We ran DFT (PBE) on HfTiN2 in R3m and found that its average DOS within approximately ±0.2 eV of the Fermi level is 0.379 states/eV per atom and its average vF is 4.820 10⁵ m/s.

When unstrained ZnS (P63mc) is measured, the band gap is 3.87 eV. When wurtzite zinc sulfide (ε = +3% along [1-100], all other strain components zero) is calculated with DFT (PBE), the calculated lowest direct bandgap is 1.914 eV.

We ran RPBE on a two-dimensional (2D) nanosheet of chromium germanium telluride (cell parameters taken from CrSiTe3) and found that its CBM depth below vacuum is 4.47 eV.

We ran DFT (PBEsol) on O9 Sn1 Sr3 Ti2 in No. 123 (-1.2% uniaxial deformation along [100]) and found that its CBM effective mass is 0.60 m₀.

When C1 Hf1 N2 Ti2 in No. 156 is calculated with DFT (r2SCAN), the average DOS within approximately ±0.4 eV of the Fermi level is 0.329 states/eV per atom.

When Fe1 O6 Rh3 in No. 65 is calculated with PBE+U, the calculated band gap on the k-point mesh, which may exceed the true gap (0 if below 0.1 eV) is 0.00 eV.

We ran WC on B8 Fe1 Mn1 in No. 10 (remark: doubtful: it includes the strain energy of another functional's geometry) and found that its E_f is -0.29 eV per atom.

In the lab, unstrained CdTe (F-43m) shows a highest zone-centre phonon of 141 cm⁻¹ (Raman scattering). We ran DFT (PBEsol) on zinc-blende CdTe in F-43m (-3% biaxial strain in the (001) plane) (remark: without LO-TO splitting) and found that its highest-frequency Γ mode without LO–TO splitting is 151 1/cm.

We ran MACE-MPA-0 (machine-learned potential) on Mn2 Te3 Zn1 in No. 164 (remark: without LO-TO splitting) and found that its highest-frequency Γ mode without LO–TO splitting is 159 1/cm.

When TaMoCSi in R3m (+0.8% biaxial strain in the (0001) plane) is calculated with DFT-LDA, the average DOS within approximately ±0.2 eV of the Fermi level is 0.815 states/eV per atom and the average vF is 3.636 10⁵ m/s.

When As4 Cl2 Cr1 H12 I1 in No. 12 is calculated with DFT (PBEsol), the max. atomic spin moment ms is 2.741 μ_B.

We ran PET-OMat-S+D3(BJ) (machine-learned potential) on LiGaCl4 in C2/m (-3% uniaxial strain along [010]) and found that its cell volume per atom is 20.7 A^3/atom.

We ran DFT (PBE) on C5 Ge3 in No. 215 and found that its compression modulus is 198 GPa.

When H4 Pt1 in No. 109 ((001) in-plane biaxial strain of -2%) is calculated with PET-OMAD-S (machine-learned potential), the cell volume per atom is 7.8 A^3/atom.

When K2AgGaF6 in Fm-3m is calculated with PET-OMat-S+D3(BJ) (machine-learned potential), the polycrystalline shear modulus in the Voigt-Reuss-Hill approximation is 13.27 GPa, the Hill-averaged Young's modulus is 36.65 GPa, the C11 is 86.82 GPa, the C12 is 33.79 GPa, the C44 is 8.01 GPa and the Poisson's ratio (Voigt–Reuss–Hill average) is 0.381.

We ran DFT (PBEsol) on Ge1 Si5 in No. 156 (under an applied pressure of 2 GPa) (remark: without LO-TO splitting) and found that its highest-frequency Γ mode without LO–TO splitting is 509 1/cm.